First-principles data

| Crystal | Space group | System | Functional | Result | experiment |
|---|---|---|---|---|---|
| Rb<sub>2</sub>SbSeCl<sub>5</sub> | I4mm | +3.38% shear strain between [110] and [001] | mBJ | calculated minimum direct band gap 1.105 eV | - |
| Ca<sub>3</sub>SiO | Imma | -1.5% biaxial strain in the (010) plane | HSE06 | calculated minimum direct band gap 0.463 eV | unstrained Ca3SiO (Imma): band gap 0.87 eV (powder, diffuse reflectance) |
| SnGe5SeTe5 | Cm | +1.5% uniaxial strain along [001] | GGA-PBEsol | calculated minimum direct band gap 0.405 eV | - |
| Bi<sub>2</sub>Si<sub>2</sub>O<sub>7</sub> | C2/m | +1% biaxial strain in the (001) plane | DD-r2SCANH | calculated minimum direct band gap 4.251 eV | - |
| C<sub>3</sub>H<sub>6</sub>N<sub>8</sub>O | P2<sub>1</sub>/c | - | r2SCANh | calculated minimum direct band gap 4.202 eV | - |
| C<sub>14</sub>H<sub>14</sub>N<sub>4</sub>Se<sub>4</sub> | P-1 | - | HISS | calculated minimum direct band gap 0.655 eV | - |
| ordered AlAs<sub>0.75</sub>Sb<sub>0.25</sub> | R3m | +2% uniaxial strain along [0001], other dimensions held | N12 | calculated minimum direct band gap 0.673 eV | - |
| kawazulite (Bi<sub>2</sub>Te<sub>2</sub>Se) | - | +1.5% uniaxial strain along [11-20] | HSE06+D3 | calculated minimum direct band gap 0.562 eV; strain energy 1.804 meV atom⁻¹; uniaxial tensile stress (negative in compression) 0.885 GPa | unstrained Bi2Te2Se (kawazulite, rhombohedral tetradymite-type, R-3m): band gap 0.3 eV (single crystal, 295 K, infrared reflectance with Kramers-Kronig analysis) |
| LuMoN<sub>3</sub> | Ama2 | - | LDA | calculated minimum direct band gap 1.401 eV | - |
| stannite copper cadmium tin sulfide | - | - | HSE06 | calculated minimum direct band gap 1.237 eV | band gap 1.38 eV (tetragonal) |
| Sb4Ta2O11 | P-1 | +3% biaxial strain in the (001) plane, other dimensions held | r2SCANh | calculated minimum direct band gap 3.800 eV | - |
| ordered Mg<sub>0.25</sub>Hg<sub>0.5</sub>Zn<sub>0.25</sub>Te | P-4m2 | on the lattice of CdHg2ZnTe4 | HSE06 | calculated minimum direct band gap 1.080 eV; G<sub>H</sub> 16.50 GPa; E<sub>VRH</sub> 43.38 GPa; elastic stiffness constant C<sub>11</sub> 65.72 GPa; elastic stiffness constant C<sub>12</sub> 19.48 GPa; elastic stiffness constant C<sub>13</sub> 31.82 GPa | - |